hybrid DFT (HSE06) predicts that Nb substituting for Zr in Tl2ZrBr6 [R-3] (1 in 4) (remark: doubtful) has a calculated max. energy gap near E_F of 1.577 eV.

evGW0@r²SCAN gives the V(Ca)⁰ defect in Ca₂HgI₄ (calcium mercury iodide) [R3̄m, No. 166] (28-site supercell) (remark: doubtful) a calculated max. energy gap near E_F of 3.205 eV.

hybrid DFT (HSE06) predicts that the Cs(Ba) defect in Ba₂LaRuO₆ (barium lanthanum ruthenium oxide) [P1̄, No. 2] (1/6 substitution) (remark: not the ground state; doubtful) has a calculated max. energy gap near E_F of 0.531 eV.

hybrid DFT (HSE06) gives Te substituting for P (site 6 of 6) in InGa2P3 [Pm] (1 in 12) a calculated max. energy gap near E_F of 1.589 eV and a calculated highest occupied to lowest unoccupied eigenvalue gap of 0.000 eV.

Measurements on undoped PbO (α-PbO litharge, tetragonal, P4/nmm) find a band gap of 1.92 eV. GW (G₀W₀@HSE06) gives the Ir(Pb) defect in tetragonal PbO (1/16 substitution) a calculated max. energy gap near E_F of 0.681 eV and a calculated highest occupied to lowest unoccupied eigenvalue gap of 0.681 eV.

Experiment gives undoped AgGaSe2 (I-42d) a band gap of 1.76 eV (single crystal, 295 K, optical absorption edge). hybrid DFT (HSE06) predicts that the C(Se) defect in chalcopyrite AgGaSe₂ (1/16 substitution) has a calculated max. energy gap near E_F of 0.751 eV and a calculated highest occupied to lowest unoccupied eigenvalue gap of 0.558 eV.

In experiments on undoped CuAlS2 (chalcopyrite, I-42d), the band gap is 3.5 eV (direct). hybrid DFT (HSE06) predicts that the Pt(Cu) defect in chalcopyrite CuAlS₂ [I4̄2d, No. 122] (1/8 substitution) has a calculated max. energy gap near E_F of 1.904 eV, a calculated highest occupied to lowest unoccupied eigenvalue gap of 0.000 eV, a net spin magnetisation per cell of 1 μ_B and a maximum local spin moment of 0.516 μ_B.

Measurements on undoped GaSe (R3m) find a band gap of 2.0 eV. r²SCAN+rVV10 predicts that the Ir(Se) defect (site 1 of 2) in gamma-GaSe (1/14 substitution) has a calculated max. energy gap near E_F of 1.209 eV and a calculated highest occupied to lowest unoccupied eigenvalue gap of 0.000 eV.

GW (G₀W₀@HSE06) gives Ir substituting for Ta in Ba2LaTaO6 [R-3] (1 in 4) a calculated max. energy gap near E_F of 2.255 eV and a calculated highest occupied to lowest unoccupied eigenvalue gap of 1.771 eV.

hybrid DFT (HSE06) gives a neutral O vacancy (2-fold site) in NiBi2PtO6 [R3] (30-atom cell) a calculated max. energy gap near E_F of 2.263 eV, a calculated highest occupied to lowest unoccupied eigenvalue gap of 2.263 eV, a net spin magnetisation per cell of 6 μ_B and a maximum local spin moment of 1.729 μ_B.

rVV10 gives a neutral Sn-on-Pt antisite in SnPtS3Se [Cm] (36-atom cell) a calculated max. energy gap near E_F of 0.464 eV and a calculated highest occupied to lowest unoccupied eigenvalue gap of 0.464 eV.

hybrid DFT (HSE06) gives ordered In₀.₈₇₅Ga₀.₁₂₅As₀.₈₇₅Sb₀.₁₂₅ [Cm, No. 8] a calculated max. energy gap near E_F of 0.371 eV and a calculated highest occupied to lowest unoccupied eigenvalue gap of 0.371 eV.

DFT (r2SCAN) gives the Ga(Al)⁰ defect (site 1 of 3) in ordered In₀.₂Ga₀.₂Al₀.₆P [Cm, No. 8] (30-site supercell) a calculated max. energy gap near E_F of 1.462 eV and a calculated highest occupied to lowest unoccupied eigenvalue gap of 1.462 eV.

Experimentally, undoped CdSiAs2 (I-42d) has a band gap of 1.6 eV. hybrid DFT (HSE06) predicts that the N(As) defect in chalcopyrite CdSiAs₂ [I4̄2d, No. 122] (1/16 substitution) has a calculated max. energy gap near E_F of 1.090 eV and a calculated highest occupied to lowest unoccupied eigenvalue gap of 1.090 eV.

DD-r²SCANH gives CsAgPbF₆ (cesium silver lead fluoride) [P312, No. 149] a calculated max. energy gap near E_F of 6.944 eV and a calculated highest occupied to lowest unoccupied eigenvalue gap of 6.944 eV.

When MgSiAs2 (I-42d) is measured, the band gap is 1.83 eV. r²SCANh predicts that chalcopyrite MgSiAs₂ has a calculated max. energy gap near E_F of 1.968 eV and a calculated highest occupied to lowest unoccupied eigenvalue gap of 1.968 eV.

hybrid DFT (HSE06) gives the N(O) defect (site 8 of 8) in ordered Hf₀.₅Ti₀.₅SiO₄ [Pm, No. 6] (1/32 substitution) a calculated max. energy gap near E_F of 2.979 eV, a calculated highest occupied to lowest unoccupied eigenvalue gap of 2.979 eV, a net spin magnetisation per cell of 1 μ_B and a maximum local spin moment of 0.682 μ_B.

hybrid DFT (HSE06) predicts that the S(Br) defect (next to 2 Ge and 1 Mn) in Mn₂GeBr₆ [C2/m, No. 12] (1/24 substitution) has a calculated max. energy gap near E_F of 2.569 eV, a calculated highest occupied to lowest unoccupied eigenvalue gap of 0.944 eV, a net spin magnetisation per cell of 39 μ_B and a maximum local spin moment of 4.560 μ_B.

hybrid DFT (HSE06) predicts that the Hg(Ga) defect in Mg₂GaSbN₄ [Pmn2₁, No. 31] (1/4 substitution) has a calculated max. energy gap near E_F of 1.253 eV, a calculated highest occupied to lowest unoccupied eigenvalue gap of 0.923 eV, a net spin magnetisation per cell of 1 μ_B and a maximum local spin moment of 0.433 μ_B.

DFT (r2SCAN) gives P substituting for O (site 4 of 4) in SnAl4O7 [Pmn21] (1 in 28) (remark: doubtful) a calculated max. energy gap near E_F of 2.067 eV.

In experiments on undoped ZnTiO3 (R-3), the band gap is 3.1 eV. PBE0 predicts that Ce substituting for Ti in LiNbO3-type ZnTiO3 [R3c] (1 in 8) has a calculated max. energy gap near E_F of 5.023 eV and a calculated highest occupied to lowest unoccupied eigenvalue gap of 5.023 eV.

DFT-PBEsol gives the Co(Li) defect in K₂LiSb (potassium lithium antimonide) [Cmcm, No. 63] (1/8 substitution) a calculated max. energy gap near E_F of 0.462 eV and a calculated highest occupied to lowest unoccupied eigenvalue gap of 0.462 eV.

DFT (r2SCAN) gives the In(Zn) defect in Rb₂CaZn₂S₄ (rubidium calcium zinc sulfide) [C2/m, No. 12] (1/8 substitution) a calculated max. energy gap near E_F of 1.587 eV and a calculated highest occupied to lowest unoccupied eigenvalue gap of 0.430 eV.

In the lab, undoped HgTe (F-43m) shows a band gap of 0.0 eV (300 K). hybrid DFT (HSE06) predicts that the Mg(Hg) defect in cinnabar HgTe (8.33% Mg doping) has a calculated max. energy gap near E_F of 1.328 eV and a calculated highest occupied to lowest unoccupied eigenvalue gap of 1.328 eV.